First-principles data

At the DFT (LDA) level, SnSi5 (I-4m2) shows a C33 of 141.0 GPa, a C44 of 66.49 GPa, a Hill-averaged Poisson ratio of 0.232, an empirically estimated Vickers hardness of 8.406 GPa, a longitudinal sound speed in the polycrystalline material of 6.912 km/s and a transverse wave speed c_T in a polycrystalline solid of 4.085 km/s.

According to HSE06@PBE, ordered CdS0.5Se0.5 (P-4m2) (+2% uniaxial strain along [001]) has a theoretical minimum direct band gap of 1.590 eV.

At the PBEsol on HSE06 bands with spin–orbit coupling level, c-BN (at 4 GPa) shows an electron mobility (directional average, 300 K) of 1234 cm2/V·s and an isotropically averaged hole mobility (T = 300 K) of 370.2 cm2/V·s. As measured, BN (cubic, F-43m) has a hole mobility of 500 cm²/(V s) (300 K, p-type, acceptor concentration 5e18 cm-3). As measured, BN (cubic, F-43m) at ambient pressure has an electron mobility of 200 cm²/(V s) (300 K).

According to DFT-PBEsol, Ga2AlP2Sb (I-4m2) has a lowest zone-centre optic mode frequency (negative when imaginary) of 62.56 cm⁻¹, a mean κ_lat (T = 300 K) of 17.92 W/(m K), an in-plane (⊥ c) lattice thermal conductivity at 300 K of 21.37 W/(m K) and a Tr(κ_L)/3 at 300 K with zero isotopic mass variance of 18.22 W/(m K).

According to MACE-MPA-0 (machine-learned potential), TaMo (Pm-3m) has an average volume per atom of 16.9 Å³/atom.

At the PBEsol+D3 level, Li3Sb (Fm-3m) (+0.8% uniaxial strain along [110]) shows a direction-averaged hole mass m_h (harmonic mean) of 0.272 m_0, a strain energy of 0.223 meV/atom and a uniaxial stress (+ tensile, − compressive) of 0.560 GPa.

According to PET-OMAD-S (machine-learned potential), LiLaSi (P63/mmc) has a C44 of 37.65 GPa, a Hill-averaged Poisson ratio of 0.244, a longitudinal sound speed in the polycrystalline material of 4.684 km/s, a transverse wave speed c_T in a polycrystalline solid of 2.725 km/s and a Θ_D (elastic) of 322.0 K.

At the DFT (r2SCAN) level, ordered AlSb0.5P0.5 (R-3m) shows an average volume per atom of 19.6 Å³/atom.

At the DFT (r2SCAN) level, rocksalt ScSb shows a ρ(300 K) of 16.4 uOhm cm.

According to DFT-PBEsol, AlCoRhTa (P4mm) has a lowest zone-centre optic mode frequency (negative when imaginary) of 131.3 cm⁻¹, a 300 K lattice-scattering resistivity in the basal plane of 21.15 uOhm cm, a c-axis electron-phonon resistivity at 300 K of 14.36 uOhm cm and a mean free path l_e of conduction electrons at 300 K of 7.501 nm.

At the LDA (VWN) level, alpha-Ga (+1.8% shear strain between [010] and [001]) shows an average DOS within approximately ±0.2 eV of the Fermi level of 0.215 states/eV per atom and a mean magnitude of the group velocity on the Fermi surface of 7.742 10⁵ m/s.

According to PET-OMAD-S (machine-learned potential), Ni2HfSi2 (I4/mmm) (remark: without LO-TO splitting) has a top zone-centre optical mode of 523 cm⁻¹.

According to PBE+D3, HgCs2O2 (I4/mmm) has a theoretical bandgap of 2.18 eV.

At the DFT (r2SCAN) level, cubic perovskite ZnRbF3 (on the lattice of KZnF3) (remark: doubtful) shows a direction-averaged hole mass m_h (harmonic mean) of 1.113 m_0.

At the DFT (LDA) level, Pd (Fm-3m) (+2.4% uniaxial strain along [001]) shows a basal-plane resistivity scaling figure of merit (ρ_0λ) of 3.982 10⁻¹⁶ Ω m², a bulk resistivity × MFP, c direction of 3.997 10⁻¹⁶ Ω m², a strain energy of 2.685 meV/atom and a uniaxial stress (+ tensile, − compressive) of 2.543 GPa.

At the DFT-PBEsol level, γ-CuBr (F-43m) shows a G_Hill of 12.29 GPa, a Young's modulus (Voigt–Reuss–Hill average) of 34.30 GPa, a C11 of 63.26 GPa, a C12 of 50.05 GPa, a C44 of 18.62 GPa and a Hill-averaged Poisson ratio of 0.395. In the lab, it shows a C11 of 43.5 GPa, a C12 of 34.9 GPa and a C44 of 14.7 GPa.

At the PBEsol+D3(BJ) level, brucite MgH2O2 (P-3m1) shows a theoretical bandgap of 4.53 eV.

According to DFT-PBEsol, NbMoSiC (P-6m2) has a ρ(300 K) of 38.3 uOhm cm.

At the revTPSS level, 2H-CuInO2 (P63/mmc) (at 4 GPa) shows a theoretical minimum direct band gap of 0.899 eV.

At the DFT-PBEsol level, gamma-MoC (P-6m2) shows a bulk modulus of 373 GPa.

At the DFT-PBEsol level, LiH (Fm-3m) (remark: without LO-TO splitting) shows a top zone-centre optical mode of 622 cm⁻¹. Measurements on it find a highest zone-centre phonon of 592 cm⁻¹ (zone-centre TO phonon).

According to DFT-PBEsol, MgGeN2 (R-3m) (remark: without LO-TO splitting) has a top zone-centre optical mode of 670 cm⁻¹.

At the hybrid DFT (HSE06) level, HfSiC2 (P-4m2) (+1% biaxial strain in the (001) plane) shows a theoretical minimum direct band gap of 0.646 eV.

At the DFT-PBE level, magnesite (MgCO3) shows an effective mass of electrons of 1.19 m_0.